DFT results

Compound & Space group & System & Theory & Remark & Work function [eV] & observed \\
\hline
(110) Ni2CuSb surface & Fm-3m & 6.3 Å thick film & HSE12s+SOC & - & 4.62 & - \\
(001) Hf2V2C3 surface & C2/m & 10.0 Å thick film & PBEsol & - & 3.87 & - \\
(11-20) LaHfAu2Ga2 surface & P-6m2 & 8.9 Å thick film & r2SCAN & - & 4.24 & - \\
HfCoSi & Pnma & (010) surface, 9.5 Å film & r2SCAN & - & 4.45 & - \\
Y2C & Fd-3m & (001) surface, 12.8 Å film & MS0 & - & 2.83 & Y2C (R-3m): work function 2.9 eV (polycrystal, photoelectron spectroscopy) \\
PtTe5 & P2/m & (100) surface, 5.1 Å film & LDA & doubtful & 5.05 & - \\
SrGa5 & P6/mmm & (11-20) surface, 4.6 Å film & PBEsol & - & 3.84 & - \\
NiAl2 & - & (100) film, about 8 Å thick ({100} on the underlying tetragonal axes), with Ga for the outermost Al & HSE06 & - & 4.71 & - \\